CdCl2 (R-3m, rhombohedral), (0001)-plane biaxial strain: -1.5%
functional: LDA
remark: without LO-TO splitting
highest-frequency Γ mode without LO–TO splitting: 237 1/cm

cubic GaP
functional: PET-MAD-S 1.6 (machine-learned potential)
Vickers hardness predicted by an empirical model: 7.415 GPa
longitudinal sound velocity vl (polycrystalline): 5.888 km/s
S-wave velocity of the polycrystalline material: 3.446 km/s
θD^el: 417.6 K
experimental value: hardness 940 kgf/mm² (zincblende), longitudinal speed of sound 6.33 km/s, transverse speed of sound 3.75 km/s, Debye temperature 444 K (from the low-temperature elastic constants, on a single crystal)

CsScV2O7 (Pmc2_1, orthorhombic)
functional: PBE+U
largest single-site spin moment (m_max): 0.000 μB

Mg5ZnO6 (C2/m), -1.2% biaxial strain in the (001) plane
functional: PBEsol
a: 15.31 Å
b lattice parameter: 2.951 Å
cell length c: 5.195 Å
mass density: 4.231 g/cm^3
⟨dNN⟩: 2.082 Å
minimum distance from Mg to its nearest neighbors: 2.073 Å

Cu3Au-type Pt3In
functional: SevenNet-l3i5 (machine-learned potential)
cell volume per atom: 17 Å^3/atom
experimental value: volume 15.86 Å³/atom (diffraction)

NbW6MoPt4 (Pm), -1% biaxial strain in the (010) plane
functional: PBEsol
cell volume per atom: 15 Å^3/atom

BePr3PS4 (P-43m, cubic)
functional: PBEsol
cell volume per atom: 24 Å^3/atom

BiScSe2Te (R3m, rhombohedral)
functional: PET-MAD-S 1.6+D3(BJ) (machine-learned potential)
lowest zone-center optical phonon frequency (negative if imaginary): 44.31 1/cm